{"compound": "Hf6Ni7Ga16", "space_group": "Fm-3m", "method": "DFT (r2SCAN)", "magnetic moment per atom [Bohr magnetons per atom]": 0.0}
{"compound": "perovskite cadmium metastannate", "method": "DFT (r2SCAN)", "shear modulus [GPa]": 83, "Young's modulus [GPa]": 216}
{"compound": "Hf6Cd4Tl2N3", "space_group": "P-3m1", "method": "DFT (r2SCAN)", "volume [Å3/atom]": 18}
{"compound": "Mg2Cu3Ga", "space_group": "R-3m", "method": "DFT (r2SCAN)", "magnetic moment per atom [Bohr magnetons per atom]": 0.0}
{"compound": "Ir2SnSb", "space_group": "P-6m2", "system": "(11-20) slab", "method": "DFT (r2SCAN)", "surface energy per unit area [J m-2]": 1.4}
{"compound": "Bi3Mo4Sb3Te8", "space_group": "P3", "method": "r2SCAN+D4", "magnetic moment per atom [Bohr magnetons per atom]": 0.0}
{"compound": "NiBeP", "space_group": "F-43m", "method": "DFT (r2SCAN)", "theoretical density [g/cc]": 4.87, "energy relative to competing phases [meV per atom]": 9, "cohesive energy (E_coh) [eV per atom]": 4.38, "D(EF) [per eV per atom]": 0.32}
{"compound": "Ni3SnBi", "space_group": "Pnma", "system": "(0 0 1) slab", "method": "DFT (r2SCAN)", "r2SCAN E_ads(CO2, molecular) [eV]": -0.12}
{"compound": "ScHfRe3Al", "space_group": "P63mc", "method": "DFT (r2SCAN)", "magnetic moment per atom [Bohr magnetons per atom]": 0.0}
{"compound": "Sn16HTe16", "space_group": "I4mm", "system": "non-spin-polarized", "method": "DFT (r2SCAN)", "theoretical density [g/cc]": 6.22, "cohesive energy (E_coh) [eV per atom]": 2.97, "D(EF) [per eV per atom]": 0.045}
{"compound": "Ba2CaTeO6", "space_group": "Fm-3m", "method": "hybrid DFT (HSE06)", "calculated band-gap energy [eV]": 5.2}
{"compound": "NiPt2", "space_group": "P-3m1", "method": "DFT (PBEsol)", "site magnetic moment (max.) [Bohr magnetons]": 0.84, "saturation magnetisation μ_0M_s [T]": 0.38, "absolute value of the spin polarization at EF [%]": 50, "energetic preference for ferromagnetism over the lowest-lying alternative ordering [meV per magnetic atom]": 15}
{"compound": "brucite magnesium hydroxide", "space_group": "P-3m1", "method": "r2SCAN+rVV10", "shear modulus [GPa]": 46, "Young's modulus [GPa]": 109, "measured": "shear modulus 35.8 GPa (Brillouin elastic constants)"}
{"compound": "YNi4Si", "space_group": "Cmmm", "system": "carbon at an interstitial site (C_i)", "method": "DFT (r2SCAN)", "binding energy (BE) of one additional C atom [eV]": -1.44, "relaxation volume of one C interstitial [Å³]": 10.8, "change in total magnetic moment of the cell on adding one C atom [Bohr magnetons]": 0.00}
{"compound": "Hg2Sc4N3", "space_group": "P-3m1", "method": "DFT (r2SCAN)", "E_form [eV per atom]": -1.6}
{"compound": "Cu24Al7Sn", "space_group": "Fm-3m", "method": "DFT (r2SCAN)", "E_form [eV per atom]": -0.1}
{"compound": "LiSr7Ir16O48", "space_group": "P31m", "method": "hybrid DFT (HSE06)", "calculated band-gap energy [eV]": 0.7}
{"compound": "ZrSnO3", "space_group": "P21/c", "method": "G0W0 with the Bethe-Salpeter equation (from r2SCAN)", "calculated optical gap E_opt from G_0W_0 plus the Bethe-Salpeter equation [eV]": 3.36, "lowest direct excitonic transition energy from G₀W₀ and the Bethe–Salpeter equation [eV]": 3.38, "calculated exciton binding energy Eb accounted for in the optical band gap [eV]": 0.35}
{"compound": "W9Re2N18", "space_group": "P-62m", "method": "DFT (r2SCAN)", "E_form [eV per atom]": -0.3}
{"compound": "LiAgF6", "space_group": "R-3", "method": "hybrid DFT (HSE06)", "calculated band-gap energy [eV]": 3.4}
{"compound": "CaHfN2", "space_group": "P4/nmm", "method": "hybrid DFT (HSE06)", "hole Fermi surface complexity factor (HSE06)": 1.0, "hole mass mh along the lowest-mass direction with the HSE06 hybrid functional [m_e]": 0.56, "mh* in the heaviest direction (HSE06) [m_e]": 1.64, "min[E_VB1(k) − E_VB2(k)] for the top two valence bands near the VBM (HSE06) [eV]": 0.16, "assured Nv*K* for holes (HSE06)": 1.0, "assured HSE06 hole DOS effective mass [m_e]": 0.74}
{"compound": "YAgBr2Cl2", "space_group": "Cmmm", "system": "(1 0 0) slab", "method": "DFT (r2SCAN)", "VBM depth below vacuum [eV]": 6.6}
{"compound": "KVN2", "space_group": "C2/c", "method": "r2SCAN+rVV10", "average surface energy γ_avg of the Wulff particle [J m-2]": 0.68, "area fraction of the dominant facet family in the Wulff shape [%]": 60, "ECS flatness": 3.66, "elongation of the Wulff shape": 1.22, "Wulff shape sphericity Ψ": 0.69, "energy of formation of a 5 nm nanocrystal [eV per atom]": -0.834}
{"compound": "KSbO3-type La3Ir3O11", "method": "DFT (r2SCAN)", "theoretical density [g/cc]": 9.06, "energy relative to competing phases [meV per atom]": -14, "cohesive energy (E_coh) [eV per atom]": 5.99, "D(EF) [per eV per atom]": 0.24}